{"formula": "monoclinic Cs2BaHg2S4", "sg": "C2/m, monoclinic", "xc": "r2SCAN meta-GGA", "density [g/cm³]": 5.287, "mean distance to the nearest neighbour [Å]": 2.845, "lattice constant a [Å]": 16.90, "lattice constant b [Å]": 4.417, "lattice constant c [Å]": 8.372, "β of the conventional cell [°]": 110.4}
{"formula": "HfSc5Au8", "sg": "Cmmm", "xc": "r2SCAN meta-GGA", "remark": "doubtful: the average over energy may be far from the value at the Fermi level itself, and can even change the other way", "density of states within about 0.4 eV of the Fermi level [states/eV per atom]": 0.680}
{"formula": "tetragonal Sc2VRh5B2", "sg": "P4/mbm, tetragonal", "case": "neutral Rh_V center, 40-atom cell", "xc": "DFT (PBEsol)", "density of states within about 0.4 eV of the Fermi level [states/eV per atom]": 0.611, "spin polarisation near the Fermi level [%]": 6.08, "net spin moment of the cell [μB]": 0.517, "largest spin moment on one atom [μB]": 0.283}
{"formula": "(110) monoclinic CsHgBrI2 surface", "sg": "P2_1/m, monoclinic", "case": "10.2 Å film", "xc": "DFT-LDA", "computed band gap [eV]": 2.46}
{"formula": "(11-20) trigonal NaLi2LaP2 surface", "sg": "P-3m1, trigonal", "case": "10.7 Å film", "xc": "DFT (PBEsol)", "ionization energy [eV]": 3.78}
{"formula": "tetragonal Nb3Si2", "sg": "P4/mbm, tetragonal", "xc": "r2SCAN meta-GGA", "bulk modulus [GPa]": 203}
{"formula": "(010) monoclinic TiWNi2Si2 surface", "sg": "P2_1/m, monoclinic", "case": "5.4 Å film", "xc": "PET-OMat-S (machine-learned potential)", "surface energy [J/m2]": 2.51}
{"formula": "orthorhombic Ta3NbV6Si6", "sg": "Amm2, orthorhombic", "case": "Ti_Ta center (next to 5 Si, 2 Ta and 8 V), 1 in 6", "xc": "r2SCAN meta-GGA", "lattice constant a [Å]": 4.888, "lattice constant b [Å]": 12.90, "lattice constant c [Å]": 7.112, "mean distance from the doped site to its 15 nearest neighbours [Å]": 2.929, "change in volume per atom [%]": -0.123}
{"formula": "tetragonal KLiTe", "sg": "P4/nmm, tetragonal", "xc": "DFT (PBEsol)", "volume [Å³/atom]": 29.1, "lab value": "volume 30.12 Å³/atom (diffraction)"}
{"formula": "trigonal CaInAlF6", "sg": "P312, trigonal", "case": "La_Ca center, 1 in 6", "xc": "r2SCAN meta-GGA", "substitution energy [eV]": 1.36}
{"formula": "SrH4N2", "sg": "I41/amd", "case": "(110) surface, 5.8 Å film", "xc": "r2SCAN meta-GGA", "computed smallest direct gap [eV]": 2.886}
{"formula": "HfZrSbAs", "sg": "P-6m2", "xc": "SCAN+rVV10", "computed band gap [eV]": 0.00}
{"formula": "rhombohedral Mg2LaZn2Sn2", "sg": "R-3m, rhombohedral", "xc": "r2SCAN meta-GGA", "lattice constant a [Å]": 4.707, "lattice constant c [Å]": 25.03, "density [g/cm³]": 5.764, "mean distance to the nearest neighbour [Å]": 2.849, "shortest distance between two atoms [Å]": 2.653}
{"formula": "TaAlSi", "sg": "P3212", "case": "(0001) surface, 9.0 Å film", "xc": "rev-vdW-DF2", "work function [eV]": 4.24}
{"formula": "orthorhombic IrCo2Al4", "sg": "Cmmm, orthorhombic", "xc": "DFT (PBEsol)", "volume [Å³/atom]": 13.4}
{"formula": "SrSc2In3", "sg": "P4/mmm", "case": "Pb substituting for In (14-fold site), 1 in 12", "xc": "TM", "density of states within about 0.4 eV of the Fermi level [states/eV per atom]": 0.753}
{"formula": "Sn3O4", "sg": "Pbam", "xc": "DFT (PBEsol)", "volume [Å³/atom]": 15.8}
{"formula": "orthorhombic V6Ir3Rh", "sg": "Amm2, orthorhombic", "xc": "r2SCAN meta-GGA", "volume [Å³/atom]": 13.6}
{"formula": "RbCrSe2", "sg": "R-3m", "xc": "PET-OMat-S (machine-learned potential)", "shear modulus (Hill average) [GPa]": 26.07, "Young's modulus (Hill average) [GPa]": 65.23, "elastic constant C11 [GPa]": 85.88, "elastic constant C12 [GPa]": 25.60, "elastic constant C13 [GPa]": 23.26, "elastic constant C33 [GPa]": 77.68}
{"formula": "trigonal Pt2In3", "sg": "P-3m1, trigonal", "case": "Na_In center (6-fold site), 1 in 18", "xc": "r2SCAN meta-GGA", "density of states within about 0.4 eV of the Fermi level [states/eV per atom]": 0.227}
{"formula": "tetragonal Cr4Ru", "sg": "I4/m, tetragonal", "xc": "MACE-MPA-0 (machine-learned potential)", "lowest optical phonon at the zone centre (negative if imaginary) [cm⁻¹]": 130.4}
{"formula": "monoclinic W3MoGe2Si6", "sg": "C2/m, monoclinic", "xc": "r2SCAN meta-GGA", "density of states within about 0.4 eV of the Fermi level [states/eV per atom]": 0.119}
{"formula": "Hf2RuSi2", "sg": "C2/m", "case": "(010) surface, 6.0 Å film", "xc": "HSE06 hybrid DFT", "work function [eV]": 4.27}
{"formula": "trigonal Ru2RhCo5", "sg": "P3m1, trigonal", "case": "Fe_Ru center (site 1 of 2), 25% Fe", "xc": "r2SCAN meta-GGA", "lattice constant a [Å]": 2.602, "lattice constant c [Å]": 16.29, "mean distance from the doped site to its 12 nearest neighbours [Å]": 2.528, "change in volume per atom [%]": -0.584}